DFT results

- Hf3RuZn2 in P4/mmm: r2SCAN meta-GGA lattice constant a 3.251 Å, lattice constant c 9.864 Å, density 12.22 g/cm³, mean distance to the nearest neighbour 2.815 Å, shortest distance between two atoms 2.802 Å
- CuHg2GaS4 in I-4, In substituting for Hg (site 1 of 2), 1 in 8: r2SCAN meta-GGA lattice constant a 5.697 Å, lattice constant c 10.95 Å, mean distance from the doped site to its 4 nearest neighbours 2.523 Å, change in volume per atom 1.032 %
- Si4C in #5: r2SCAN meta-GGA lattice constant a 11.00 Å, lattice constant b 5.002 Å, lattice constant c 7.832 Å
- Mg2Zn3SSe4 in #160: r2SCAN meta-GGA lattice constant a 4.035 Å, lattice constant c 49.81 Å, density 4.203 g/cm³, mean distance to the nearest neighbour 2.447 Å, shortest distance between two atoms 2.333 Å
- Au2Ag12In5, (100) film, about 13 Å thick (on the ordered crystal's own axes): DFT (PBEsol) lattice constant a 6.989 Å, lattice constant b 7.709 Å, mean distance to the nearest neighbour 2.801 Å, height between the outermost atoms 12.81 Å
- Cs2LiBiCl6 in #225: r2SCAN meta-GGA lattice constant a 10.59 Å
- KHfO3 in #12: r2SCAN meta-GGA lattice constant a 11.01 Å, lattice constant b 4.124 Å, lattice constant c 7.201 Å
- LiSrBi in #129: r2SCAN meta-GGA lattice constant a 4.835 Å, lattice constant c 7.550 Å
- InAlP2 in #8: r2SCAN meta-GGA lattice constant a 17.55 Å, lattice constant b 4.018 Å, lattice constant c 8.038 Å
- delafossite ScCuO2 in #166: HSE06 hybrid DFT lattice constant a 3.230 Å, lattice constant c 17.11 Å, density 4.529 g/cm³, mean distance to the nearest neighbour 1.908 Å, mean distance from Cu to its 2 nearest neighbours 1.837 Å [experiment: a = 3.223, c = 17.071 Å (3-layer polytype, powder X-ray diffraction)]
- Zn4Al3 in #176: r2SCAN meta-GGA lattice constant a 7.317 Å, lattice constant c 4.608 Å
- Ti2ZnAl in #123: r2SCAN meta-GGA lattice constant a 2.812 Å, lattice constant c 7.884 Å, density 5.010 g/cm³, mean distance to the nearest neighbour 2.787 Å, shortest distance between two atoms 2.778 Å
- HfFe4Pd in #216: r2SCAN meta-GGA lattice constant a 6.902 Å
- SnGe2SiSe8 in #3, Se-site Cl (next to 1 Si and 1 Sn), 1 of 16 replaced: HSE06 hybrid DFT lattice constant a 5.973 Å, lattice constant b 9.823 Å, lattice constant c 6.168 Å, mean distance from the doped site to its 2 nearest neighbours 2.617 Å, change in volume per atom 2.681 %
- RhNiAl2 in #225: r2SCAN meta-GGA lattice constant a 5.864 Å, density 7.099 g/cm³, mean distance to the nearest neighbour 2.539 Å, shortest distance between two atoms 2.539 Å
- tetra-auricupride (AuCu): r2SCAN meta-GGA (remark: doubtful: the k-mesh, or the interpolation on it, may be too coarse) lattice constant a 2.853 Å, lattice constant c 3.576 Å [experiment: a = 2.8, c = 3.67 Å (X-ray diffraction)]
- Hf3TiS2Se6 in P3m1, As substituting for Se (site 4 of 6), 1 in 18: r²SCAN+D3(BJ) lattice constant a 3.670 Å, lattice constant c 24.03 Å, mean distance from the doped site to its 3 nearest neighbours 2.635 Å, change in volume per atom -1.410 %
- LaYS2 in #166: r2SCAN meta-GGA lattice constant a 3.996 Å, lattice constant c 20.15 Å, density 5.218 g/cm³, mean distance to the nearest neighbour 2.813 Å, shortest distance between two atoms 2.770 Å
- YNi2Ga in #166: r2SCAN meta-GGA lattice constant a 4.107 Å, lattice constant c 13.59 Å, density 6.925 g/cm³, mean distance to the nearest neighbour 2.489 Å, shortest distance between two atoms 2.413 Å
- BaGeOsO6 in P312: HSE06 hybrid DFT lattice constant a 5.155 Å, lattice constant c 5.625 Å, density 6.364 g/cm³, mean distance to the nearest neighbour 1.991 Å, shortest distance between two atoms 1.893 Å
- LaPtPdGa2 in #67, Pt-site Ag, 1 of 6 replaced: r2SCAN meta-GGA lattice constant a 6.149 Å, lattice constant b 6.383 Å, lattice constant c 10.05 Å, mean distance from the doped site to its 5 nearest neighbours 2.640 Å, change in volume per atom 0.747 %
- Ca4Ni in #166, Ni-site Co, 1 of 7 replaced: r2SCAN meta-GGA lattice constant a 7.874 Å, lattice constant c 9.653 Å, mean distance from the doped site to its 6 nearest neighbours 2.755 Å, change in volume per atom -0.354 %
- InGa7P8 in Amm2: r2SCAN meta-GGA lattice constant a 7.797 Å, lattice constant b 7.794 Å, lattice constant c 11.00 Å
- Cd2Zn4STe5 in #1, Zn-site Li (site 2 of 4), 1 of 8 replaced: DFT (PBEsol) lattice constant a 4.270 Å, lattice constant b 7.494 Å, lattice constant c 11.47 Å, mean distance from the doped site to its 4 nearest neighbours 2.657 Å, change in volume per atom -0.198 %
- La3Au8In3 in #2: DFT (PBEsol) lattice constant a 4.625 Å, lattice constant b 8.754 Å, lattice constant c 8.754 Å
- PuNiC2 in #38, C-site S, S doping level: 6.25%: DFT (PBEsol) lattice constant a 3.592 Å, lattice constant b 4.541 Å, lattice constant c 6.002 Å, mean distance from the doped site to its nearest neighbour 1.766 Å, change in volume per atom 2.374 %
- TiSiGe in Fdd2: r2SCAN meta-GGA lattice constant a 4.911 Å, lattice constant b 8.642 Å, lattice constant c 8.424 Å
- MnPt2Cu6 in #12: DFT (PBEsol) (remark: not the ground state) lattice constant a 11.06 Å, lattice constant b 3.624 Å, lattice constant c 5.868 Å, density 12.29 g/cm³, mean distance to the nearest neighbour 2.531 Å, β of the conventional cell 108.2 °
- CaSnN2 in #122, N-site P, 1 of 16 replaced: r2SCAN meta-GGA lattice constant a 5.682 Å, lattice constant c 8.095 Å, mean distance from the doped site to its 2 nearest neighbours 2.440 Å, change in volume per atom 3.507 %
- ScHfTi2Sb2 in I4mm, Mo substituting for Ti, 1 in 10: r2SCAN meta-GGA lattice constant a 3.998 Å, lattice constant c 15.31 Å, mean distance from the doped site to its 8 nearest neighbours 2.811 Å, change in volume per atom -0.381 %
- BaSrCu in #1, Cu-site Fe (site 2 of 2), 1 of 12 replaced: DFT (PBEsol) lattice constant a 4.304 Å, lattice constant b 7.442 Å, lattice constant c 8.056 Å, mean distance from the doped site to its 2 nearest neighbours 2.374 Å, change in volume per atom -0.084 %
- CaMg6La in #187: r2SCAN meta-GGA lattice constant a 6.931 Å, lattice constant c 5.262 Å